In2GaAlP4 in R3m; GFN1-xTB (tight binding); volume 23.9 Å³ per atom
ZnAl2SiP4 in I-42m; DFT (PBEsol); volume 19.6 Å³ per atom
zincblende germanium carbide; AFQMC; volume 11.9 Å³ per atom
Sc2AsSe in C2/m; hybrid DFT (HSE06); volume 20.2 Å³ per atom
CsKCdS2 in P3m1; MS2; volume 32.5 Å³ per atom
Ge2Sn in I-4m2; DFT (LDA); volume 25.4 Å³ per atom
tetragonal silver gallium disulfide, under uniaxial strain of -0.75% in the [001] direction; hybrid DFT (HSE06); volume 21.7 Å³ per atom [experiment: unstrained AgGaS2 (I-42d): volume 21.30 Å³/atom (diffraction)]
Cu2HgTiS4 in I-42m; GAM; volume 21.6 Å³ per atom
AlB3P2Bi2 in Cmm2; r2SCAN-L; volume 18.1 Å³ per atom
Zr2TiS3H3Br3 in Cm; HSE06+D3(BJ); volume 16.2 Å³ per atom
HfZr2NbN4 in P3m1; r2SCAN+SOC; volume 11.6 Å³ per atom
KIrS2 in P-3m1; DFT (LDA); volume 19.3 Å³ per atom